DFT results

crystal, symmetry, system, method, mean atomic volume [Å^3/atom], measured
BTe, No. 42, -, DFT-LDA, 20.4, -
MgNi2 intermetallic, No. 62, -, r²SCAN+rVV10, 12.2, MgNi2 (P63/mmc): volume 13.29 Å³/atom (diffraction)
HfTeHI, No. 160, -, r²SCAN+D3(BJ), 22.6, -
Pd5AuSn3, P63/mcm, -, HSE06 hybrid DFT, 17.1, -
Mg2Sb2O7, No. 12, -, SevenNet-0 (machine-learned potential), 14.3, -
TaAu5, P4/mmm, +0.75% uniaxial strain along [100], r2SCAN meta-GGA, 17.5, -
CoV intermetallic, No. 221, +1% [110] uniaxial strain, CHGNet 0.3.0 (machine-learned potential), 12.1, -
NbAg2CuS3Te, No. 8, "Cm-ordered, unlike-pair fraction 50%", PET-MAD-S 1.6 (machine-learned potential), 26.4, -
W3TaS7Te, No. 156, -, HSE06+D3(BJ), 17.8, -
GaIn3As3P, No. 123, "(001) biaxial strain, ε = +2.4%", r2SCAN meta-GGA, 22.3, -
ZnY2Pd3, P4/mmm, -1% biaxial strain in the (001) plane, PET-OMat-S (machine-learned potential), 19.2, -
InAl3S4, P63mc, +1% biaxial strain in the (0001) plane, rev-vdW-DF2, 23.2, -
chalcopyrite CdSiAs2, -, 4 GPa, r2SCAN meta-GGA, 22.8, -
Ir8Si, I4/mmm, -, DFT (PBEsol), 13.9, -
cubic InN, -, -, rVV10, 16.4, InN (P63mc): volume 15.39 Å³/atom (diffraction)
LaFeSi3, I4mm, -4.5% uniaxial strain along [110], MS-PBEl, 16.4, -